First-principles data

r²SCAN+D3 gives MnAl$_2$O$_4$ spinel [Fd-3m] (remark: D3 may have made this false) a formation enthalpy of -2.98 eV/atom. Experimentally, it has a formation enthalpy of -2100.4 kJ/mol (cubic, 298 K). MS2 gives ErAu [Pm-3m] a formation enthalpy of -0.86 eV/atom. DFT-HSE06 gives Li$_2$WO$_3$(TeO$_3$) [P2$_1$/c] a formation enthalpy of -1.87 eV/atom. DFT-PBE predicts that spinel Si$_3$N$_4$ has a formation enthalpy of -0.92 eV/atom. In the lab, Si3N4 (Fd-3m) shows a formation enthalpy of -776 kJ/mol, or -1.149 eV/atom (powder, oxide melt drop solution calorimetry). rVV10 predicts that C15 LaRh2 [Fd-3m] has a formation enthalpy of -0.69 eV/atom. r²SCAN0 predicts that CoTa2O6 [P42/mnm] has a formation enthalpy of -2.90 eV/atom. DFT-r2SCAN gives witherite (BaCO$_3$) [Pnma] a formation enthalpy of -2.43 eV/atom. When it is measured, the formation enthalpy is -1213 kJ/mol (witherite, 298 K). BEEF-vdW gives CrCl$_2$ [Pnnm] a formation enthalpy of -1.18 eV/atom. In experiments on it, the formation enthalpy is -94.5 kcal/mol, or -1.37 eV/atom (orthorhombic, 298 K). r²SCAN+D4 gives barringerite (Fe$_2$P) a formation enthalpy of -0.34 eV/atom. Experimentally, Fe2P (P-62m) has a formation enthalpy of -39 kcal/mol (298 K). r²SCAN-L gives TiFe [Pm-3m] a formation enthalpy of -0.37 eV/atom. When TiFe (Pm-3m) is measured, the formation enthalpy is -45 kJ/mol (at 298 K, by solution calorimetry). revPBE+D3 gives CrB-type YSi [Cmcm] a formation enthalpy of -0.97 eV/atom. In the lab, it shows a formation enthalpy of -135 kJ/mol (298 K). DFT-PBEsol gives NaInTe2 [I4/mcm] a formation enthalpy of -0.56 eV/atom. PBE+D3 gives Cr3Si [Pm-3n] a formation enthalpy of -0.41 eV/atom. When it is measured, the formation enthalpy is -30 kcal/mol, or -0.325 eV/atom (298 K). RPBE gives tetragonal Mo$_5$Si$_3$ a formation enthalpy of -0.38 eV/atom. Experimentally, Mo5Si3 (I4/mcm) has a formation enthalpy of -285 kJ/mol (298 K). vdW-DF-cx gives YAg$_2$ [I4/mmm] a formation enthalpy of -0.36 eV/atom. As measured, it has a formation enthalpy of -79.8 kJ/mol, or -0.2757 eV/atom (high-temperature direct synthesis calorimetry). vdW-DF-cx predicts that ZrSiO4 [I41/amd] has a formation enthalpy of -3.26 eV/atom. As measured, it has a formation enthalpy of -2033.4 kJ/mol (zircon, 298 K). RPBE gives Zn$_3$P$_2$S$_8$ [P-4n2] a formation enthalpy of -0.42 eV/atom. DFT-HSE06 predicts that Rb3Ta2AsS11 [Cc] has a formation enthalpy of -0.93 eV/atom. revPBE gives Ba3GeS5 [Pnma] a formation enthalpy of -1.56 eV/atom. vdW-DF-cx predicts that K$_2$O$_2$ [Cmce] has a formation enthalpy of -1.17 eV/atom. Measurements on it find a formation enthalpy of -494.1 kJ/mol (298.15 K). vdW-DF-cx gives TlTaS$_3$ [Pnma] a formation enthalpy of -0.84 eV/atom. r²SCANh predicts that Pd2Si [P-62m] has a formation enthalpy of -0.76 eV/atom. Experimentally, it has a formation enthalpy of -240 kJ/mol (298 K). SCAN gives SmAlO$_3$ perovskite a formation enthalpy of -3.65 eV/atom. When SmAlO3 (Pnma) is measured, the formation enthalpy is -1790 kJ/mol (perovskite, 298 K). DFT-PBE predicts that Tl$_2$BiP$_2$S$_7$ [C2/c] has a formation enthalpy of -0.39 eV/atom. r²SCAN+rVV10 predicts that BiSeI [Pnma] has a formation enthalpy of -0.49 eV/atom. Experimentally, it has a formation enthalpy of -102.4 kJ/mol (powder, 298 K, EMF with an ionic-liquid electrolyte). r²SCAN+rVV10 predicts that CsNbB$_2$O$_6$ [Pmn2$_1$] has a formation enthalpy of -2.75 eV/atom. revPBE predicts that orthorhombic Ni$_2$Si has a formation enthalpy of -0.52 eV/atom. In experiments on it, the formation enthalpy is -33.6 kcal/mol (298 K). DFT-r2SCAN predicts that CeIr2 [Fd-3m] has a formation enthalpy of -0.82 eV/atom. optB86b-vdW gives In$_6$S$_7$ [P2$_1$/m] a formation enthalpy of -0.58 eV/atom. MS2 gives Ba$_3$ThSe$_7$ [Imm2] a formation enthalpy of -1.77 eV/atom. rVV10 gives MgAl2O4 spinel [Fd-3m] a formation enthalpy of -3.17 eV/atom. Experiment gives it a formation enthalpy of -552.6 kcal/mol (spinel, 298.15 K, equilibrium). r²SCAN+D4 predicts that PbSiO3 [P2/c] has a formation enthalpy of -2.41 eV/atom. Experiment gives it a formation enthalpy of -273.83 kcal/mol, or -2.3749 eV/atom (alamosite).